Simulation summary

Within r2SCAN, ordered BaS0.5Te0.5 (R-3m) is found to have an atomic volume of 38.2 Å³/atom.
Bi2PbSn (R3m) (P = 6 GPa) was studied in PET-OMat-S (machine-learned potential), where its atomic volume equals 29.8 Å³/atom.
ordered AlAs0.5P0.5 (P-4m2) (-1.5% uniaxial strain parallel to [110]) was studied in r2SCAN, where its atomic volume equals 21.6 Å³/atom.
Within PET-MAD-S 1.6 (machine-learned potential), GaO6Pb2Sb (P4/mmm) is found to have an atomic volume of 12.6 Å³/atom.
Within PBE, rutile platinic oxide is found to have an atomic volume of 11.4 Å³/atom.
As measured, Cu2S (P43212) has a volume of 15.02 Å³/atom (diffraction). dicopper sulfide (Cu2S) (Pn-3m) was studied in WC, where its atomic volume equals 19.6 Å³/atom.
Experimentally, unstrained SiO2 (P6222) has a volume of 13.23 Å³/atom (diffraction). Within PBEsol, high quartz (silicon(IV) oxide) ((0001) in-plane biaxial strain of -2.4%) is found to have an atomic volume of 13.5 Å³/atom.
HfNbO8V2 (P2/m) ((001) in-plane biaxial strain of +1.5%) was studied in CHGNet 0.3.0 (machine-learned potential), where its atomic volume equals 11.6 Å³/atom.